Crystal; Space group; Case; Method; Remark; Result; lab value
tetragonal ScAl2N3; I-4m2, no. 119; -; WC; -; "elastic constant C33 240.8 GPa; elastic constant C44 78.39 GPa; Poisson's ratio (Hill average) 0.330; longitudinal speed of sound in a polycrystal 8.965 km/s; transverse speed of sound in a polycrystal 4.518 km/s; elastic Debye temperature 663.6 K"; -
layered hexagonal MgMoN2; -; at 12 GPa; r2SCAN meta-GGA; -; "elastic constant C33 627.4 GPa; elastic constant C44 219.3 GPa; Poisson's ratio (Hill average) 0.208; longitudinal speed of sound in a polycrystal 9.693 km/s; transverse speed of sound in a polycrystal 5.886 km/s; elastic Debye temperature 922.1 K"; -
tetragonal CaCuAl; P4/nmm, no. 129; -; DFT (PBEsol); -; "elastic constant C33 62.36 GPa; elastic constant C44 36.06 GPa; Drude plasma energy (mean over directions) 5.451 eV; Drude plasma energy (in the basal plane) 6.340 eV; Drude plasma energy (along c) 2.954 eV; resistivity times mean free path, ρλ (mean over directions) 11.62 10⁻¹⁶ Ω m²"; -
tetragonal ZrTaNbRu3; P4mm, no. 99; -; DFT (PBEsol); -; "elastic constant C33 282.9 GPa; elastic constant C44 66.08 GPa; Drude plasma energy (mean over directions) 4.817 eV; Drude plasma energy (in the basal plane) 4.728 eV; Drude plasma energy (along c) 4.992 eV; resistivity times mean free path, ρλ (mean over directions) 9.345 10⁻¹⁶ Ω m²"; -
trigonal Mn2Fe7; P-31m, no. 162; -; DFT (PBEsol); "not the ground state; doubtful"; "elastic constant C33 657.1 GPa; elastic constant C44 153.1 GPa; Poisson's ratio (Hill average) 0.268; longitudinal speed of sound in a polycrystal 7.720 km/s; transverse speed of sound in a polycrystal 4.348 km/s; elastic Debye temperature 669.1 K"; -
MoIr5Al4; P4/mmm; -; DFT (PBEsol); -; "elastic constant C33 322.4 GPa; elastic constant C44 167.1 GPa; Poisson's ratio (Hill average) 0.281; longitudinal speed of sound in a polycrystal 5.577 km/s; transverse speed of sound in a polycrystal 3.079 km/s; elastic Debye temperature 428.1 K"; -
rhombohedral SnZrBr6; R-3, no. 148; -; HSEsol; -; "elastic constant C33 32.94 GPa; elastic constant C44 15.82 GPa; Poisson's ratio (Hill average) 0.245; longitudinal speed of sound in a polycrystal 2.642 km/s; transverse speed of sound in a polycrystal 1.535 km/s; elastic Debye temperature 160.4 K"; -
WAgGa; P4/nmm; -; DFT (PBEsol); -; "elastic constant C33 178.3 GPa; elastic constant C44 56.73 GPa; Drude plasma energy (mean over directions) 2.974 eV; Drude plasma energy (in the basal plane) 3.291 eV; Drude plasma energy (along c) 2.209 eV; resistivity times mean free path, ρλ (mean over directions) 28.41 10⁻¹⁶ Ω m²"; -
tetragonal PtAu2Zn; P4/mmm, no. 123; -; HSE06 hybrid DFT; -; "elastic constant C33 225.6 GPa; elastic constant C44 83.78 GPa; Poisson's ratio (Hill average) 0.344; longitudinal speed of sound in a polycrystal 3.815 km/s; transverse speed of sound in a polycrystal 1.859 km/s; elastic Debye temperature 247.0 K"; -
Sr2Cu2InSi; P4mm; -; DFT (PBEsol); -; "elastic constant C33 60.95 GPa; elastic constant C44 14.98 GPa; Drude plasma energy (mean over directions) 3.918 eV; Drude plasma energy (in the basal plane) 4.574 eV; Drude plasma energy (along c) 2.051 eV; resistivity times mean free path, ρλ (mean over directions) 18.22 10⁻¹⁶ Ω m²"; -
tetragonal AgCuZnSiTe4; I-4, no. 82; -; HISS; -; "elastic constant C33 72.55 GPa; elastic constant C44 30.95 GPa; highest zone-centre vibration of the computed cell 355.9 cm⁻¹; Poisson's ratio (Hill average) 0.303; longitudinal speed of sound in a polycrystal 3.779 km/s; transverse speed of sound in a polycrystal 2.008 km/s"; -
tetragonal Mn4AlC; I422, no. 97; -; DFT (PBEsol); -; "elastic constant C33 495.4 GPa; elastic constant C44 153.6 GPa; Poisson's ratio (Hill average) 0.365; longitudinal speed of sound in a polycrystal 7.175 km/s; transverse speed of sound in a polycrystal 3.307 km/s; elastic Debye temperature 518.6 K"; -
tetragonal Ba3LaO4; I4/mmm, no. 139; -; DFT (PBEsol); -; "elastic constant C33 147.0 GPa; elastic constant C44 37.31 GPa; Poisson's ratio (Hill average) 0.301; longitudinal speed of sound in a polycrystal 4.665 km/s; transverse speed of sound in a polycrystal 2.489 km/s; elastic Debye temperature 307.9 K"; -
hexagonal ZrNb2AlC2; P6_3/mmc, no. 194; -; DFT (PBEsol); -; "elastic constant C33 322.2 GPa; elastic constant C44 154.9 GPa; Poisson's ratio (Hill average) 0.225; longitudinal speed of sound in a polycrystal 7.518 km/s; transverse speed of sound in a polycrystal 4.479 km/s; elastic Debye temperature 614.9 K"; -
rhombohedral Ti3Mo3PtAl; R3, no. 146; -; DFT (PBEsol); -; "elastic constant C33 309.7 GPa; elastic constant C44 112.4 GPa; Poisson's ratio (Hill average) 0.291; longitudinal speed of sound in a polycrystal 6.110 km/s; transverse speed of sound in a polycrystal 3.317 km/s; elastic Debye temperature 444.3 K"; -
InSiS3; P-31m; -; vdW-DF3-opt2; -; "elastic constant C33 37.45 GPa; elastic constant C44 8.03 GPa; Poisson's ratio (Hill average) 0.268"; -
hexagonal ZrAuZn4; P6/mmm, no. 191; -; HSE06 hybrid DFT; -; "elastic constant C33 167.4 GPa; elastic constant C44 26.53 GPa; Poisson's ratio (Hill average) 0.325; longitudinal speed of sound in a polycrystal 4.171 km/s; transverse speed of sound in a polycrystal 2.125 km/s; elastic Debye temperature 279.5 K"; -
trigonal SnGe3Te4; P3m1, no. 156; -; rVV10; -; "elastic constant C33 28.34 GPa; elastic constant C44 5.31 GPa; highest zone-centre vibration of the computed cell 180.6 cm⁻¹; energy of mixing from GeTe and SnTe in the P3m1 structure 5.723 meV/atom; Poisson's ratio (Hill average) 0.302"; SnGe3Te4 (alloy, R3m): Poisson's ratio = 0.29 (resonant ultrasound spectroscopy at room temperature)
WNi4Al3; I4/mmm; -; DFT (PBEsol); -; "elastic constant C33 261.9 GPa; elastic constant C44 101.1 GPa; Poisson's ratio (Hill average) 0.357; longitudinal speed of sound in a polycrystal 5.621 km/s; transverse speed of sound in a polycrystal 2.648 km/s; elastic Debye temperature 384.7 K"; -
tetragonal TaMoRu4Rh2; P4/mmm, no. 123; -; DFT (PBEsol); -; "elastic constant C33 445.2 GPa; elastic constant C44 233.4 GPa; Poisson's ratio (Hill average) 0.271; longitudinal speed of sound in a polycrystal 6.367 km/s; transverse speed of sound in a polycrystal 3.567 km/s; elastic Debye temperature 490.0 K"; -
tetragonal TiZrGe; I4/mmm, no. 139; -; DFT (PBEsol); -; "elastic constant C33 273.4 GPa; elastic constant C44 56.42 GPa; Drude plasma energy (mean over directions) 4.090 eV; Drude plasma energy (in the basal plane) 4.497 eV; Drude plasma energy (along c) 3.124 eV; resistivity times mean free path, ρλ (mean over directions) 13.79 10⁻¹⁶ Ω m²"; -
tetragonal Ba2Ga; I4/mcm, no. 140; -; HSE06 hybrid DFT; -; "elastic constant C33 37.08 GPa; elastic constant C44 7.83 GPa; Poisson's ratio (Hill average) 0.268; longitudinal speed of sound in a polycrystal 2.641 km/s; transverse speed of sound in a polycrystal 1.487 km/s; elastic Debye temperature 138.7 K"; -
tetragonal InAlPSb; P-4m2, no. 115; -; DFT-LDA; -; "elastic constant C33 91.25 GPa; elastic constant C44 39.42 GPa; Poisson's ratio (Hill average) 0.289; Vickers hardness (empirical estimate) 4.749 GPa; longitudinal speed of sound in a polycrystal 4.765 km/s; transverse speed of sound in a polycrystal 2.594 km/s"; -
MgTiN2; R-3m; -; DFT (PBEsol); -; "elastic constant C33 429.8 GPa; elastic constant C44 135.8 GPa; Poisson's ratio (Hill average) 0.194; longitudinal speed of sound in a polycrystal 10.05 km/s; transverse speed of sound in a polycrystal 6.189 km/s; elastic Debye temperature 954.3 K"; -
hR24-WB3; -; -; HSE06 hybrid DFT; -; "elastic constant C33 498.4 GPa; elastic constant C44 290.7 GPa; Poisson's ratio (Hill average) 0.168; longitudinal speed of sound in a polycrystal 8.166 km/s; transverse speed of sound in a polycrystal 5.159 km/s; elastic Debye temperature 810.4 K"; -
tetragonal Li2HgSiSe4; I-42m, no. 121; -; DFT (PBEsol); -; "elastic constant C33 43.90 GPa; elastic constant C44 13.86 GPa; Poisson's ratio (Hill average) 0.333; longitudinal speed of sound in a polycrystal 3.380 km/s; transverse speed of sound in a polycrystal 1.691 km/s; elastic Debye temperature 197.2 K"; -
Ta2VN3; P-62c; -; HSE06 hybrid DFT; -; "elastic constant C33 708.5 GPa; elastic constant C44 199.9 GPa; Poisson's ratio (Hill average) 0.247; longitudinal speed of sound in a polycrystal 6.996 km/s; transverse speed of sound in a polycrystal 4.056 km/s; elastic Debye temperature 611.0 K"; -
hexagonal NiGeN2; P6_3/mmc, no. 194; -; DFT (PBEsol); -; "elastic constant C33 538.5 GPa; elastic constant C44 98.98 GPa; Poisson's ratio (Hill average) 0.278; longitudinal speed of sound in a polycrystal 7.132 km/s; transverse speed of sound in a polycrystal 3.955 km/s; elastic Debye temperature 603.9 K"; -
tetragonal Ni3FeAl4; P4/mmm, no. 123; -; r2SCAN meta-GGA; -; "elastic constant C33 203.3 GPa; elastic constant C44 136.5 GPa; Poisson's ratio (Hill average) 0.314; longitudinal speed of sound in a polycrystal 6.846 km/s; transverse speed of sound in a polycrystal 3.562 km/s; elastic Debye temperature 523.2 K"; -
tetragonal Cd2GeSiAs4; I-4, no. 82; -; DFT (PBEsol); -; "elastic constant C33 82.97 GPa; elastic constant C44 41.45 GPa; Poisson's ratio (Hill average) 0.293; longitudinal speed of sound in a polycrystal 4.424 km/s; transverse speed of sound in a polycrystal 2.392 km/s; elastic Debye temperature 274.4 K"; -
tetragonal CuInSnS4; I-4, no. 82; -; DFT (PBEsol); -; "elastic constant C33 55.14 GPa; elastic constant C44 27.05 GPa; Poisson's ratio (Hill average) 0.268; longitudinal speed of sound in a polycrystal 3.706 km/s; transverse speed of sound in a polycrystal 2.087 km/s; elastic Debye temperature 243.2 K"; -
rhombohedral Cu3Mn; R-3m, no. 166; -; DFT (PBEsol); not the ground state; "elastic constant C33 242.1 GPa; elastic constant C44 34.68 GPa; largest spin moment on one atom 3.167 μB"; -